Simulation summary

DFT (LDA) gives polar orthorhombic (Pca21) Hf0.5Zr0.5O2 with In on 12.5% of the cation sites and Ta on 12.5% of the cation sites (stress-free, one quasi-random Hf12Zr12In4Ta4O64 cell) (remark: not checked against measurements) an a of 5.198 Å, a cell length b of 4.985 Å and a cell length c of 5.015 Å.
DFT (LDA) predicts that wurtzite-structure GaN with 41.7% of its cation sites occupied by Sc ((0001) film, -1% biaxial strain, one Ga28Sc20N48 SQS) (remark: not checked against measurements) has an a of 3.270 Å and a cell length c of 5.191 Å.
r2SCAN+rVV10 predicts that polar Pca2₁ HfO2 with cation-site fractions of 3.12% Lu and 3.12% Ta (cell and ions relaxed to zero stress, single Hf30LuTaO64 SQS cell) (remark: not checked against measurements) has an a of 5.233 Å, a cell length b of 5.021 Å and a cell length c of 5.046 Å.
DFT-PBEsol predicts that layered hexagonal (held flat) Al0.83Sc0.17N with Lu on 2.08% of the cation sites (stress-free, one quasi-random Al39Sc8LuN48 cell) (remark: not checked against measurements) has an a of 3.383 Å and a cell length c of 4.222 Å.
RPBE predicts that Pd3Pb [Pm-3m] has a lattice constant a of 4.152 Å. Experiment gives it a = 4.036 Å (single crystal, powder X-ray diffraction).
r2SCAN+rVV10 gives vacancy-compensated Ti-doped Zn0.67Mg0.33O in the layered hexagonal phase, kept flat, with 2.08% Ti and 2.08% vacancies per cation site (cell and ions relaxed to zero stress, single Zn30Mg16TiO48 SQS cell) (remark: not checked against measurements) an a of 3.440 Å and a cell length c of 4.330 Å.
r2SCAN+rVV10 predicts that zinc blende ZnO doped with 41.7% Cd on the cation sites (cell and ions relaxed to zero stress, single Zn28Cd20O48 SQS cell) (remark: not checked against measurements) has an a of 4.742 Å.
r2SCAN+rVV10 gives layered hexagonal Ga0.75Sc0.25N doped with 16.7 cat% Gd, held flat (cell and ions relaxed to zero stress, single Ga28Sc12Gd8N48 SQS cell) (remark: not checked against measurements) an a of 3.536 Å and a cell length c of 4.683 Å.
r2SCAN+rVV10 gives wurtzite-structure AlN with 8.33% of its cation sites occupied by La ((0001) film, -2% biaxial strain, one Al44La4N48 SQS) (remark: not checked against measurements) an a of 3.116 Å and a cell length c of 5.139 Å.
DFT (r2SCAN) gives wurtzite-structure GaN with 8.33% of its cation sites occupied by La ((0001) film, +2% biaxial strain, one Ga44La4N48 SQS) (remark: not checked against measurements) an a of 3.321 Å and a cell length c of 5.198 Å.
DFT-PBEsol predicts that L12 Ni3Ge [Pm-3m] has a lattice constant a of 3.525 Å. In experiments on it, a = 3.567 Å (Cu3Au type).
DFT (r2SCAN) gives orthorhombic WCoB [Pnma] (c > a > b) a lattice constant a of 5.695 Å, a unit cell dimension b of 3.232 Å and a cell length c of 6.572 Å. In the lab, it shows a = 5.745, b = 3.203, c = 6.652 Å (diffraction, on the paper's own axes).
DFT (LDA) gives wurtzite-type AlN containing Hf at 6.25% of cation sites and charge-balancing cation vacancies at 2.08% of cation sites ((0001) film, -3% biaxial strain, one Al44Hf3N48 SQS) (remark: not checked against measurements) an a of 3.029 Å and a cell length c of 5.063 Å.
DFT (r2SCAN) predicts that layered hexagonal AlN doped with 8.33 cat% Cr, held flat (cell and ions relaxed to zero stress, single Al44Cr4N48 SQS cell) (remark: not checked against measurements) has an a of 3.313 Å and a cell length c of 4.130 Å.
r2SCAN+rVV10 gives Ca/Ti co-substituted GaN in the layered hexagonal phase, kept flat, with cation-site fractions of 4.17% and 4.17%, respectively (cell and ions relaxed to zero stress, single Ga44Ca2Ti2N48 SQS cell) (remark: not checked against measurements) an a of 3.339 Å and a cell length c of 4.667 Å.
DFT (LDA) predicts that Pca2₁ HfO2 with 12.5% Sc on cation sites, compensated by vacancies on 3.12% of O sites ((111) film, 0% biaxial strain, one Hf28Sc4O62 SQS) (remark: not checked against measurements) has an a of 5.147 Å, a cell length b of 4.991 Å and a cell length c of 5.019 Å.
r2SCAN+rVV10 gives wurtzite AlN co-doped with Mg (8.33% of cation sites) and Sn (8.33% of cation sites) (cell and ions relaxed to zero stress, single Al40Mg4Sn4N48 SQS cell) (remark: not checked against measurements) an a of 3.157 Å and a cell length c of 5.045 Å.
DFT (r2SCAN) gives polar orthorhombic (Pca21) Hf0.5Zr0.5O2 with Ga on 6.25% of the cation sites and compensating vacancies on 1.56% of the O sites ((001) film at 0% biaxial strain, one quasi-random Hf15Zr15Ga2O63 cell) (remark: not checked against measurements) an a of 5.264 Å, a cell length b of 5.038 Å and a cell length c of 5.074 Å.
DFT (LDA) predicts that AlN:Mg,O (rock salt, Mg cation fraction 2.08%, O anion fraction 2.08%) (cell and ions relaxed to zero stress, single Al47MgN47O SQS cell) (remark: not checked against measurements) has an a of 4.015 Å.
DFT (LDA) predicts that anatase TiO2 with 1 Sn for Ti in 8 formula units ((101) film at +2% biaxial strain, space group Cm, the ideal anatase cell's axes) (remark: not checked against measurements) has a lattice constant a of 3.714 Å, a unit-cell dimension b of 3.833 Å, a unit-cell dimension c of 9.799 Å, a formula-unit volume of 34.86 Å^3 and a maximum deviation from 90° of the angles between lattice vectors of 1.7 deg.
DFT (r2SCAN) predicts that wurtzite-structure AlN with 25% of its cation sites occupied by Cr (cell and ions relaxed to zero stress, single Al36Cr12N48 SQS cell) (remark: not checked against measurements) has an a of 3.160 Å and a cell length c of 4.933 Å.
r2SCAN+rVV10 gives ZrO2 (polar orthorhombic, Pca2_1) with Y on 6.25% of cation sites and O-site vacancies of which 1.56% of O sites are compensating and 1.56% uncompensated (cell and ions relaxed to zero stress, single Zr30Y2O62 SQS cell) (remark: not checked against measurements) an a of 5.276 Å, a cell length b of 5.074 Å and a cell length c of 5.105 Å.
DFT (LDA) gives polar orthorhombic (Pca21) ZrO2 with Zn on 3.12% of the cation sites and Mo on 3.12% of the cation sites (stress-free, one quasi-random Zr30ZnMoO64 cell) (remark: not checked against measurements) an a of 5.207 Å, a cell length b of 5.007 Å and a cell length c of 5.025 Å.
DFT-PBEsol gives the anatase polymorph of TiO2 with 1 O-site vacancy and substitution of 2 Ti by Sc per 12 formula units (lowest-energy config. found, stress σ = 0, s.g. P1, ideal anatase axes a ≤ b) (remark: not checked against measurements) a lattice constant a of 3.761 Å, a unit-cell dimension b of 3.869 Å, a unit-cell dimension c of 9.812 Å, a formula-unit volume of 35.68 Å^3 and a maximum deviation from 90° of the angles between lattice vectors of 1.0 deg.
r2SCAN+rVV10 predicts that wurtzite AlN with Gd on 16.7% of the cation sites ((0001) film at +3% biaxial strain, one quasi-random Al40Gd8N48 cell) (remark: not checked against measurements) has an a of 3.324 Å and a cell length c of 4.987 Å.
r2SCAN+rVV10 predicts that ZrO2 (Pca2₁) ((011) film, εxx = εyy = +1%) (remark: not checked against measurements) has an a of 5.323 Å, a cell length b of 5.062 Å and a cell length c of 5.091 Å.
DFT (LDA) predicts that layered hexagonal (held flat) GaN with Gd on 8.33% of the cation sites (clamped to the wurtzite phase's (0001) plane at +1% biaxial strain, one quasi-random Ga44Gd4N48 cell) (remark: not checked against measurements) has an a of 3.241 Å and a cell length c of 4.956 Å.
DFT-PBEsol gives rutile TiO2 with 2 Ti replaced by La and 2 interstitial hydrogen in a supercell of 8 formula units (lowest-energy arrangement identified, zero stress, space group P1, ideal rutile cell setting with a ≤ b) (remark: not checked against measurements; the rutile cell is probably only metastable; the rutile cell is partly reconstructed) a lattice constant a of 5.086 Å, a unit-cell dimension b of 5.417 Å, a unit-cell dimension c of 3.028 Å, a formula-unit volume of 39.99 Å^3 and a maximum deviation from 90° of the angles between lattice vectors of 15.5 deg.
r2SCAN+rVV10 predicts that perovskite SrTiO3 ((110) film clamped to the lattice of BaSnO3, space group Cc, pseudocubic axes a ≤ b) (remark: not checked against measurements) has a lattice constant a of 3.963 Å, a unit-cell dimension b of 3.963 Å, a unit-cell dimension c of 4.121 Å, a formula-unit volume of 64.49 Å^3, an average cation–anion–cation bond angle between linked octahedra of 166.2 deg and a maximum deviation from 90° of the angles between lattice vectors of 4.7 deg.
r2SCAN+rVV10 predicts that wurtzite AlN doped with Ca on 6.25% of cation sites and charge-compensated by vacancies on 2.08% of the N sites (cell and ions relaxed to zero stress, single Al45Ca3N47 SQS cell) (remark: not checked against measurements) has an a of 3.148 Å and a cell length c of 4.995 Å.
DFT (LDA) predicts that polar orthorhombic (Pca21) HfO2 with In on 6.25% of the cation sites and compensating vacancies on 1.56% of the O sites ((111) film at +2% biaxial strain, one quasi-random Hf30In2O63 cell) (remark: not checked against measurements) has an a of 5.235 Å, a cell length b of 5.027 Å and a cell length c of 5.042 Å.
DFT (r2SCAN) gives cubic TiN [Fm-3m] a lattice constant a of 4.239 Å. As measured, TiN (Fm-3m) has a = 4.24 Å.